Calculated properties

compound; space group; case; theory; remark; result; experiment
fluorite MgF2; Fm-3m, no. 225; -3% strain applied along the [110] axis; PBEsol; without LO-TO splitting; highest-frequency Γ mode without LO–TO splitting 396 cm-1; unstrained MgF2 (P42/mnm): highest zone-centre phonon = 515 cm⁻¹ (polarized Raman scattering at room temperature)
TaNbCN; P3m1, no. 156; -1.2% equibiaxial strain in (0001); PET-MAD-S 1.6 (machine-learned potential); -; atomic volume 10.7 Å³ per atom; -
ScCu2; I4/mmm, no. 139; +0.8% equibiaxial strain in (001); PBE; -; atomic volume 15.5 Å³ per atom; -
CuAuO2; R-3m, no. 166; -; PBEsol; -; "volumetric mass density 8.498 g/cc; average nearest-neighbour interatomic distance 1.901 Å; a-axis lattice constant 3.497 Å; unit-cell parameter c 16.19 Å"; -